formula & space group & system & measured & method & calculated electronic band gap [eV] \\
\hline
Sc3AlN4 & I4/mmm & +0.5% biaxial strain in the (001) plane & - & LAK & 0.99 \\
wurtzite BeO & P6$_3$mc, #186 & at a pressure of 6 GPa & BeO (wurtzite, P63mc) at ambient pressure: band gap 10.6 eV & HSE06@PBE & 9.81 \\
zinc-blende BP & F-43m & +0.5% uniaxial strain along [111] & unstrained BP (F-43m): band gap 2.1 eV & TPSS & 1.25 \\
xenotime YPO4 & I41/amd & - & band gap 8.1 eV & LDA & 6.03 \\